## rhombohedral Er1 K1 S2 [R-3m, rhombohedral]
r2SCAN+rVV10 results
ΔH_f: -2.21 eV per atom

## defect chalcopyrite HgAl2Te4
DFT-HSE06 results
computed band gap: 1.85 eV

## ZnAl2O4 spinel [Fd-3m, cubic]
DFT-r2SCAN results
B_0: 213 GPa
observed: bulk modulus = 201.7 GPa (gahnite, powder, isothermal, third-order Birch-Murnaghan, unusually high K' = 7.62)

## rhombohedral O3 Tb2 [R-3c, rhombohedral]
DFT-r2SCAN results
density ρ: 8.22 g/cm3
energy relative to competing phases: 49 meV atom⁻¹
observed: O3 Tb2 (cubic, Ia-3): density = 7.91 g/cm³ (298 K)

## monoclinic Cs1 P1 S4 Sr1 [P21/m, monoclinic]
DFT-PBE results
magnetic moment per atom: 0.00 Bohr magnetons per atom

## CsCoVF6 [Imma]
r2SCAN+U results
magnetic moment per atom: 0.11 Bohr magnetons per atom

## monoclinic Ga3 Mn1 O6 [C2/m, monoclinic]
DFT-r2SCAN results
computed min. direct gap: 2.30 eV

## cubic Co1 H3 Sr1 [Pm-3m, cubic]
DFT-r2SCAN results
ΔH_f: -0.46 eV per atom

## trigonal As1 Fe1 O4 [P3121, trigonal]
DFT-r2SCAN results
ΔH_f: -1.44 eV per atom
observed: As1 Fe1 O4 (P21/c): formation enthalpy = -899 kJ/mol (298.15 K, calorimetry)

## tetragonal Ca2 Fe7 Ge5 [I4/mmm, tetragonal]
DFT-PBEsol results
density ρ: 6.80 g/cm3
density of states at the Fermi level: 0.98 per eV per atom

## orthorhombic Eu3 Ga1 O6 [Cmc21, orthorhombic]
DFT-r2SCAN results
ΔH_f: -2.91 eV per atom

## orthorhombic B1 Fe2 O4 [Pnma, orthorhombic]
DFT-r2SCAN results
largest site-resolved magnetic moment: 3.63 Bohr magnetons
magnetization: 0.00 T
absolute spin polarisation at the Fermi level: 0.0 %
energy by which FM order is favored over the best competing order: -108 meV per magnetic atom